Simulation summary

hybrid DFT (HSE06) predicts that Cu2ZnSnTeSe3 in Cm has a computed bandgap energy of 0.50 eV.
vdW-DF3-opt2 predicts that rhombohedral PmHO in R3̄m, rhombohedral (remark: 4f levels left out) has a computed bandgap energy of 2.76 eV.
GW (G0W0@r²SCAN) predicts that cubic Mg₃ZnSe₄ in P4̄3m, cubic (start: r²SCAN) has a computed bandgap energy of 4.00 eV.
r²SCAN+rVV10 predicts that rhombohedral La₂Mg₇ in R3̄m, rhombohedral has a computed bandgap energy of 0.00 eV.
hybrid DFT (HSE06) predicts that 9R perovskite BaSiO₃ has a computed bandgap energy of 5.32 eV.
hybrid DFT (HSE06) gives In(OH)3 in R-3 a computed bandgap energy of 4.63 eV. Experiment gives In(OH)3 (Im-3) a band gap of 5.15 eV.
hybrid DFT (HSE06) predicts that cubic BaCu₃Se₃ in Pm3̄n, cubic has a computed bandgap energy of 0.00 eV.
QSGW gives cubic In₇AlAs₈ in F4̄3m, cubic a computed bandgap energy of 0.87 eV.
hybrid DFT (HSE06) gives Sr4FeO6 in C2/c a computed bandgap energy of 1.82 eV.
r²SCANh predicts that Sc16W15MoN48 in R3 has a computed bandgap energy of 2.43 eV.
hybrid DFT (HSE06) predicts that marcasite-type OsP₂ has a computed bandgap energy of 1.42 eV. Experiment gives it an optical gap of 1.2 eV (at 300 K, by optical reflectance, on a polycrystal).
hybrid DFT (HSE06) gives tetragonal Rb₂US₄ in I4/mmm, tetragonal a computed bandgap energy of 1.38 eV.
HSEsol predicts that tetragonal In₈As₇NS₃₂ in I4̄, tetragonal has a computed bandgap energy of 2.68 eV.
DFT (r2SCAN) gives orthorhombic Zr₂ZnIn₃ in Cmmm, orthorhombic a computed bandgap energy of 0.00 eV.
r²SCAN+rVV10 predicts that orthorhombic HgIBr in Cmc2₁, orthorhombic has a computed bandgap energy of 2.34 eV. In the lab, HgIBr (alloy, Cmc21) shows a band gap of 2.7 eV (approximate absorption edge from UV-vis diffuse reflectance).
DFT-PBEsol predicts that hexagonal Zr₃Ga₃C₅ in P6₃/mmc, hexagonal has a computed bandgap energy of 0.00 eV.
r²SCANh predicts that triclinic InAl₃₁C₁₆Se₈S₈ in P1, triclinic has a computed bandgap energy of 2.40 eV.
hybrid DFT (HSE06) gives rhombohedral TlLuTe₂ in R3̄m, rhombohedral a computed bandgap energy of 0.96 eV.
hybrid DFT (HSE06) predicts that orthorhombic Sn₂Sb₂Se₅ in Pnma, orthorhombic has a computed bandgap energy of 0.88 eV.
hybrid DFT (HSE06) predicts that cubic ZrAuIn in F4̄3m, cubic has a computed bandgap energy of 0.69 eV.
DD-r²SCANH with spin-orbit coupling predicts that orthorhombic BiGaO₃ in Pcca, orthorhombic has a computed bandgap energy of 3.61 eV.
r²SCAN+rVV10 gives monoclinic Ni₂CrTe₃ in P2₁/m, monoclinic a computed bandgap energy of 0.00 eV.
r²SCAN+rVV10 predicts that tetragonal Li₂MnZr₆Cl₁₅ in I4/mmm, tetragonal has a computed bandgap energy of 1.30 eV.
DFT (r2SCAN) predicts that monoclinic LaNi₂In₂ in C2/m, monoclinic has a computed bandgap energy of 0.00 eV.
r²SCANh gives SrMg8Hg3Zn4S16 in I-4m2 a computed bandgap energy of 2.92 eV.
r²SCAN0 gives monoclinic CaO₂ in C2/c, monoclinic a computed bandgap energy of 6.77 eV.
hybrid DFT (HSE06) gives Cd2GeSiP4 in I-4 a computed bandgap energy of 2.05 eV.
hybrid DFT (HSE06) gives triclinic Gd₁₂Al₂₀O₄₇S in P1, triclinic a computed bandgap energy of 4.80 eV.
hybrid DFT (HSE06) gives monoclinic Tm₂OS₂ in P2₁/c, monoclinic (remark: 4f levels left out) a computed bandgap energy of 3.68 eV.
G0W0 with spin-orbit coupling gives orthorhombic CdInBr₃ in Pnma, orthorhombic a computed bandgap energy of 3.51 eV.
DFT (r2SCAN) predicts that orthorhombic Ca₄PtGa₃ in Amm2, orthorhombic has a computed bandgap energy of 0.00 eV.
hybrid DFT (HSE06) gives orthorhombic Ru₂Ge₃ in Pbcn, orthorhombic a computed bandgap energy of 0.87 eV. Experiment gives it a band gap of 0.52 eV (orthorhombic, resistivity vs temperature).